Computed values

At the PBE+D2 level, YAlN2 (P3m1) shows a calculated lowest direct bandgap of 2.467 eV.
At the DFT (PBE) level, HfZr3S8 (Pmm2) shows a cell volume per atom of 20.7 Å3/atom.
According to DFT (PBE), YAlB2N4 (Pm) (remark: doubtful) has a mh* (harmonic average over directions) of 1.399 m_e.
According to r2SCAN meta-GGA, MgAg2 (Immm) (under uniaxial strain of -2.25% in the [001] direction) has an average DOS within approximately ±0.2 eV of the Fermi level of 0.282 states/eV per atom, an average electron speed at the Fermi level of 13.08 10⁵ m/s, a strain energy Es of 1.394 meV atom⁻¹ and a longitudinal stress in uniaxial tension (+) or compression (−) of -1.291 GPa.
According to DFT (PBEsol), TaWMoAs3 (Amm2) (at the lattice parameters of TaWMoP3) has an average DOS within approximately ±0.2 eV of the Fermi level of 0.420 states/eV per atom.
At the DFT (PBE) level, BiPd (Cmc2_1) shows an average DOS within approximately ±0.4 eV of the Fermi level of 0.469 states/eV per atom.
At the DFT (PBE) level, YRe2SiC (Cmcm) (+1% biaxial strain in the (001) plane) shows an average DOS within approximately ±0.2 eV of the Fermi level of 0.458 states/eV per atom, a strain energy Es of 2.737 meV atom⁻¹ and an avg. in-plane stress (+ = tension) of 2.905 GPa.
At the GFN1-xTB (tight binding) level, B6P5N (Cm) (shear strain of +3% between the [100] and [010] directions) shows a conduction-band effective mass of 0.72 m_e.
As measured, NiWO4 (P2/c) has an ordered moment of 2.25 μB (for Ni, by neutron diffraction, on a single crystal). At the vdW-DF level, NiWO4 (P2/c) (AFM, alternating (001) planes) shows a largest on-site spin moment of 1.557 Bohr magnetons and a relative energy E_rel (FM-initialized state taken as zero) of -10.88 meV per Ni atom.
At the TASK level, spinel CoGa2O4 shows a largest on-site spin moment of 2.632 Bohr magnetons.
According to optB86b-vdW, Pb3Zr2TiO9 (Pm) has a calculated band gap of 2.57 eV.
At the PET-OMAD-S (machine-learned potential) level, TiPdGe2 (Pmn2_1) (shear strain of +1.12% between the [001] and [100] directions) shows a strain energy Es of 0.126 meV atom⁻¹ and a τ_shear of 0.252 GPa.
When SnTe (Fm-3m) is measured, the volume is 31.11 Å³/atom (diffraction). At the DFT (PBEsol) level, rock-salt SnTe (Fm-3m) shows a cell volume per atom of 31.1 Å3/atom.
At the SCAN level, a sheet of Hf2ZrS5Se shows a CBM depth below vacuum of 5.14 eV.
According to DFT (PBE), Ga2BAs3 (Imm2) (-3% biaxial strain parallel to (010)) has a longest As bond length in the first coordination shell of 2.467 Å and an ε⊥ (normal to the (010) plane) of 1.609 %.
According to HSE06@PBE, SnSiO4 (P21) (+3.6% shear strain between [100] and [010]) has a calculated band gap of 4.20 eV.
In the lab, Li2AgSn (F-43m) shows a = 6.552 Å (diffraction). At the DFT (PBEsol) level, Li2AgSn (F-43m) shows a density of 5.866 g/cc, an average nearest-neighbour interatomic distance of 2.806 Å, a unit-cell edge length a of 6.481 Å and a mean Ag-site bond distance (CN = 8) of 2.806 Å.
At the optB88-vdW level, ZrNbSi2 (Pmmm) (at the lattice parameters of ZrHfSi2) shows a calculated band gap of 0.00 eV.
At the DFT (PBE) level, Pd3Li (Pm-3m) shows a C44 of 61.21 GPa, a Poisson's ratio (Voigt–Reuss–Hill average) of 0.348, a speed of sound (longitudinal, polycrystalline) of 4.366 km/s, a polycrystalline shear wave velocity of 2.106 km/s and a ΘD (elastic) of 288.4 K.
According to PBE+U, Mn3AsO7 (R3m) has a cell volume per atom of 12.8 Å3/atom.
At the DFT (PBE) level, antifluorite Rb2Se (remark: without LO-TO splitting) shows a highest phonon wavenumber at q = 0 (without LO–TO splitting) of 93 cm-1.
At the DFT (PBEsol) level, Na4Au3 (Cmmm) shows an average DOS within approximately ±0.2 eV of the Fermi level of 0.258 states/eV per atom.
At the DFT (PBE) level, Si7C (P3m1) (under uniaxial strain of +1.6% in the [11-20] direction) shows a strain energy Es of 1.921 meV atom⁻¹ and a longitudinal stress in uniaxial tension (+) or compression (−) of 2.167 GPa.
At the TPSS level, Ti3MoAl8 (Amm2) (under uniaxial strain of -0.75% in the [100] direction) shows an average DOS within approximately ±0.4 eV of the Fermi level of 0.546 states/eV per atom.
At the DFT (PBE) level, HfTi5N6 (P-1) (+2.4% biaxial strain parallel to (100)) (remark: doubtful: it relaxed to a cell whose proportions differ from the given one's by over 8%) shows a cell volume per atom of 10.4 Å3/atom.
At the PBE+D3(BJ) level, Ga4TeSe3 (P3m1) (+0.5% biaxial strain parallel to (0001)) shows a cell volume per atom of 26.0 Å3/atom.
When Si (Fd-3m) is measured, the band gap is 1.1 eV (crystalline). According to GW (G₀W₀@PBE), c-Si has a calculated band gap of 1.19 eV.
At the DFT (PBEsol) level, BaCaCr2O6 (P4/mmm) (-3% biaxial strain in the (001) plane, other dimensions held) (remark: not the ground state) shows an average DOS within approximately ±0.2 eV of the Fermi level of 0.660 states/eV per atom, a spin polarisation near the Fermi level of 62.78 % and an avg. in-plane stress (+ = tension) of -12.29 GPa.
According to SevenNet-0 (machine-learned potential), Pb2SnTiO6 (I4mm) (remark: without LO-TO splitting) has a highest phonon wavenumber at q = 0 (without LO–TO splitting) of 747 cm-1.
According to GFN1-xTB (tight binding), MoSSe (Cm) (+0.5% biaxial strain in the (100) plane) (remark: doubtful: it relaxed to a cell whose proportions differ from the given one's by over 8%) has a cell volume per atom of 19.2 Å3/atom.
At the r2SCAN meta-GGA level, InAl2P3 (P3m1) (at the lattice parameters of InAl2As3) shows a calculated band gap of 1.75 eV.
At the GLLB-SC level, a sheet of Mg2SnSe6S shows a mh* (harmonic average over directions) of 0.670 m_e.